DFT results

[CHGNet 0.3.0 (machine-learned potential)] alpha-Cl3CsPb, -0.5% (001) biaxial strain: energy difference ΔE with respect to the unstrained lattice = 0.303 meV/atom, ⟨σ∥⟩ (tension positive) = -0.262 GPa
[HISS] Ag4LiZn4 (I4/mmm, no. 139): volume = 16 Å³/atom
[PBEsol] Mg4SnSiO8 (P3m1): strong-absorption onset (α = 10 μm⁻¹) = 3.895 eV, R(589 nm) = 9.826 %, real part of the complex refractive index at 589 nm = 1.913, extinction coefficient k at 589 nm = 0.000, real part of the complex refractive index at 193 nm = 2.115, extinction coefficient k at 193 nm = 0.164
[rVV10] C2LiN3 (Cmcm, no. 63): volume = 11 Å³/atom
[MACE-MPA-0 (machine-learned potential)] ZrSc5Ru8In2 (P2/m) (remark: without LO-TO splitting): top zone-centre optical mode = 228 cm-1
[r2SCAN] Nb2Ta (Fd-3m, no. 227): calculated VBM–CBM gap = 0.0 eV
[r2SCAN] Pd8Sn3 (C2/m, no. 12), +1.5% uniaxial deformation along [100]: cell length a = 8.742 Å, b lattice parameter = 4.000 Å, unit-cell edge length c = 10.71 Å, calculated density = 11.20 g/cm³, mean nearest-neighbour (NN) spacing = 2.747 Å, shortest bond length from Pd to its first coordination sphere = 2.718 Å
[CHGNet 0.3.0+D3(BJ) (machine-learned potential)] C6H16ClN (P31c, no. 159), 2 GPa (remark: without LO-TO splitting): top zone-centre optical mode = 2990 cm-1
[HSE06] AgCu2In5 (Cm, no. 8), -2.4% biaxial (001) strain at constant perpendicular cell length: calculated VBM–CBM gap = 0.0 eV
[r2SCAN] Pt: volume = 15 Å³/atom [experimental value: volume 15.08 Å³/atom (diffraction)]
[r2SCAN] Au2GaMg2 (Fdd2, no. 43): enthalpy of formation = -0.4 eV per atom
[r2SCAN] WMoNi2 (P4/mmm): bulk modulus = 266 GPa
[PBEsol] Co5Mn2Pt (P4mm, no. 99): net magnetic moment μ = 1.9 μB per atom
[MACE-MPA-0 (machine-learned potential)] CrH6LiRb2 (P-3m1, no. 164): arithmetic mean of the Voigt and Reuss shear moduli = 8.39 GPa, Hill-averaged Young's modulus = 21.63 GPa, elastic constant C11 = 36.42 GPa, elastic constant C12 = 11.38 GPa, elastic constant C13 = -0.29 GPa, elastic constant C33 = 60.28 GPa
[AM05] B19 MoRh (Pmma), -1% biaxial strain in the (100) plane: calculated VBM–CBM gap = 0.0 eV [experimental value: unstrained MoRh (phase not stated): band gap 0 eV (a metal, no gap)]
[LDA (VWN)+SOC] Se4SnZr, free-standing 2D crystal, in-plane εxx = εyy = -1%: density of states N(E) averaged over approximately EF ± 0.2 eV = 0.220 states/eV per atom